We ran r2SCAN+D3(BJ)-ATM on Hf2TiN2 [C2/m, no. 12] and found that its volume is 13 Å3/atom.
We ran HSE06 on CsLiCdO2 [C2/m, no. 12] and found that its calculated lowest direct band-gap energy E_dir is 2.987 eV.
We ran r2SCAN on Cd2MnS3 [P63mc, no. 186] (fixed Cd2ZnS3 cell) and found that its lowest zone-center optical phonon frequency (negative if imaginary) is 24.14 cm-1.
When D03-ordered Fe3Al is calculated with SevenNet-0 (machine-learned potential) (remark: without LO-TO splitting), the ω_max(Γ) is 335 cm-1.
We ran BEEF-vdW on chalcopyrite AgTlSe2 [I-42d] (-2.25% biaxial strain in the (100) plane) and found that its volume is 31 Å3/atom. Experimentally, unstrained AgTlSe2 (P-31m) has a volume of 28.01 Å³/atom (diffraction).
We ran BLYP on Mg2Cd2SeS3 [P1] and found that its volume is 26 Å3/atom.
When Nb2V2CN3 [P3m1, no. 156] is calculated with r2SCAN, the volume is 10 Å3/atom.
We ran PBEsol on Mo2TaNbC4 [Pmm2] (on the lattice of Ti2TaNbC4) and found that its mean nearest-neighbour distance is 2.177 Å and its mean distance between the molybdenum site and the 6 closest atoms is 2.181 Å.
When FeIr3 [P4/mmm] (+1.2% biaxial strain in the (110) plane) is calculated with PBEsol+DMFT, the calculated energy band gap is 0.0 eV.
We ran r2SCAN on Y2AsTe [R-3m] (remark: without LO-TO splitting) and found that its ω_max(Γ) is 209 cm-1.
When GePb2Te3 [P-3m1, no. 164] is calculated with HSE06, the a-axis length is 4.461 Å, the c-axis length is 11.05 Å, the mass per unit volume is 7.584 g/cm³, the mean nearest-neighbour distance is 3.132 Å, the smallest first-neighbour distance of lead is 3.231 Å and the first-shell Pb bond distance (max.) is 3.245 Å.
We ran PET-OMAD-S (machine-learned potential) on rocksalt KBr [Fm-3m, no. 225] and found that its volume is 35 Å3/atom. When KBr (Fm-3m) is measured, the volume is 35.94 Å³/atom (diffraction).
We ran HSE06 on Ba2CoGa [R3m, no. 160] and found that its volume is 36 Å3/atom.
We ran PBEsol on Rb2BaSn2Te4 [C2/m, no. 12] (remark: without LO-TO splitting) and found that its ω_max(Γ) is 159 cm-1.
When Co2B [I4/mcm, no. 140] is calculated with r2SCAN, the E_form is -0.2 eV per atom.
We ran vdW-DF3-opt2 on SrLa2 [I4/mmm, no. 139] (remark: without LO-TO splitting) and found that its ω_max(Γ) is 108 cm-1.
When YTlTeS [C2/m, no. 12] is calculated with PBEsol, the transverse acoustic velocity vT in polycrystalline form is 1.927 km s⁻¹ and the θD^el is 208.7 K.
When Ti5Al2 [C2/m, no. 12] (P = 3 GPa) is calculated with EAM (force field) (remark: doubtful: it relaxed to a cell whose proportions differ from the given one's by over 8%; without LO-TO splitting), the ω_max(Γ) is 382 cm-1.
When ZrTa2Ti3 [P4/mmm] is calculated with rev-vdW-DF2, the volume is 18 Å3/atom.
We ran AM05 on CoRh2Pt [I-4m2, no. 119] and found that its total magnetic moment per atom is 0.6 μB/atom.
We ran PET-MAD-S 1.6+D3(BJ) (machine-learned potential) on KBeAs [P-6m2, no. 187] and found that its G_Hill is 34.94 GPa, its VRH-averaged elastic modulus E is 83.14 GPa, its stiffness matrix element C11 is 130.6 GPa, its stiffness matrix element C12 is 24.33 GPa, its stiffness matrix element C13 is 10.19 GPa and its stiffness matrix element C33 is 72.03 GPa.
When Ba3AsBr3 [Pm-3m, no. 221] is calculated with r2SCAN+D3(BJ), the lowest zone-center optical phonon frequency (negative if imaginary) is 25.81 cm-1 and the birefringence Δn (ne − no) is 0.000.
We ran MACE-MPA-0 (machine-learned potential) on C54 TiSi2 [Fddd] (-1.2% biaxial strain in the (001) plane) and found that its E_strain is 3.462 meV atom⁻¹ and its average in-plane stress (tensile positive) is -3.398 GPa.
When ordered Mo2BSn0.5Ge0.5 [P-6m2, no. 187] is calculated with PBEsol, the ρ(300 K) is 28 μΩ cm.